1. RuNi2Cu (space group P-6m2, #187), -1.5% uniaxial strain along [1-100]: MACE-MPA-0 (machine-learned potential) E(ε) − E(0) 1.915 meV per atom, uniaxial stress (tension positive) -3.385 GPa
2. ordered Cd0.75Zn0.25S (space group R3m, #160): r²SCAN+D4 relative permittivity εr (electronic contribution, averaged over directions) 5.510, direction-averaged n(0) 2.347
3. Ba2N2F (space group C2/c, #15), -2% biaxial strain in the (001) plane: HSE06 atomic volume 19.6 Å³/atom
4. Cd4LaY (space group F-43m, #216), on the lattice of Mg4LaY: HSEsol (remark: without LO-TO splitting) top zone-centre optical mode 148 cm⁻¹
5. BaLi2HfSe3S (space group Cm, #8): PBEsol (remark: without LO-TO splitting) top zone-centre optical mode 355 cm⁻¹
6. PtAl (space group P4/nmm): r2SCAN atomic volume 14.8 Å³/atom
7. ordered Rb1.5K0.5O (space group P-4m2, #115): WC me* 0.36 m_e
8. defect chalcopyrite CdAl2Se4 (space group I-4, #82): SOGGA atomic volume 24.9 Å³/atom; vs measured: volume = 25.20 Å³/atom (diffraction)
9. CaAl2O4 (space group P21/m, #11), -1.6% biaxial strain in the (001) plane: SevenNet-0 (machine-learned potential) E(ε) − E(0) 5.976 meV per atom, mean in-plane stress (negative in compression) -5.709 GPa
10. NaRbZnS2 (space group P3m1, #156): HSE06 me* 0.25 m_e
11. Hf2GaZn3 (space group R-3m, #166): WC electronic DOS in a window of about ±0.2 eV centered on the Fermi energy 0.816 states/eV per atom
12. Cd3Zn3Se5Te (space group P3m1, #156): optB88-vdW (remark: doubtful: it includes the strain energy of another functional's geometry) ΔEf -0.58 eV/atom
13. Sc4Bi3Te (space group Cmmm, #65): r2SCAN lattice constant a 8.456 Å, unit-cell edge length b 11.96 Å, c 4.228 Å, mass per unit volume 7.256 g cm⁻³, mean distance to the closest neighbouring atom 2.983 Å, average distance between Bi and its 6 nearest neighbours 2.985 Å
14. Sr4Zn3HgAs4 (space group P1, #1): PBEsol bulk elastic modulus 49 GPa
15. IrPt4 (space group I4/m): r2SCAN (remark: without LO-TO splitting) top zone-centre optical mode 175 cm⁻¹
16. L12 CrNi3: HSE12s (remark: doubtful: the cell isn't fully relaxed) electronic DOS in a window of about ±0.4 eV centered on the Fermi energy 0.214 states/eV per atom, spin polarisation of the electronic states near the Fermi level -10.63 %, largest local magnetic moment (spin contribution) 4.047 Bohr magnetons
17. SnGeSSe (space group Pmmn, #59), at 0.5 GPa: PBEsol (remark: without LO-TO splitting) top zone-centre optical mode 184 cm⁻¹
18. TaMoRhPt (space group Pmmm, #47): PBEsol lowest ω_opt(Γ) (< 0 if imaginary) 122.2 cm⁻¹
19. Ca3SeC3 (space group Cmmm): rSCAN (remark: doubtful: it includes the strain energy of another functional's geometry) ΔEf -0.76 eV/atom
20. FeB-type HfSi (space group Pnma, #62), +1.5% biaxial strain in the (100) plane: TASK electronic DOS in a window of about ±0.2 eV centered on the Fermi energy 0.188 states/eV per atom
21. CsZn4P3 (space group P4/mmm, #123): r2SCAN ΔEf -0.41 eV/atom
22. CuNO3 (space group R-3c, #167): SevenNet-l3i5 (machine-learned potential) ΔEf -0.21 eV/atom
23. MoGeSi (space group I4mm, #107): LDA lowest ω_opt(Γ) (< 0 if imaginary) 204.0 cm⁻¹
24. Rb6Te2SeS (space group P3, #143): PBEsol lowest ω_opt(Γ) (< 0 if imaginary) 49.75 cm⁻¹, relative permittivity εr (electronic contribution, averaged over directions) 3.971, direction-averaged n(0) 1.993, Δn (ne − no) 0.118